Calculated properties

trigonal AgCr2K3O8 (P-3m1) | PET-OMat-S+D3(BJ) (machine-learned potential) | bulk elastic modulus: 36 GPa
W3ReS6Se2 (P3m1) | GFN1-xTB (tight binding) (remark: doubtful: it relaxed to a cell whose proportions differ from the given one's by over 8%) | bulk elastic modulus: 53 GPa
tetragonal niobium arsenide (I41md) | DFT (PBEsol) | bulk elastic modulus: 178 GPa [observed: bulk modulus 180 GPa (tetragonal, high-pressure XRD)]
orthorhombic Si6Ta2V (C222) | PET-OMAD-S (machine-learned potential) | bulk elastic modulus: 177 GPa
monoclinic AgBi3Na2S6 (C2/m) | PET-MAD-S 1.6 (machine-learned potential) (remark: doubtful: the cell is unstable against strain in DFT) | bulk elastic modulus: 48 GPa
B2 CoHf (Pm-3m) | DFT (PBEsol) (remark: not the ground state) | bulk elastic modulus: 166 GPa
Sc5YN6 (C2/m) | PET-MAD-S 1.6+D3(BJ) (machine-learned potential) | bulk elastic modulus: 190 GPa
Al2PAs (Cm) | GFN1-xTB (tight binding) | bulk elastic modulus: 69 GPa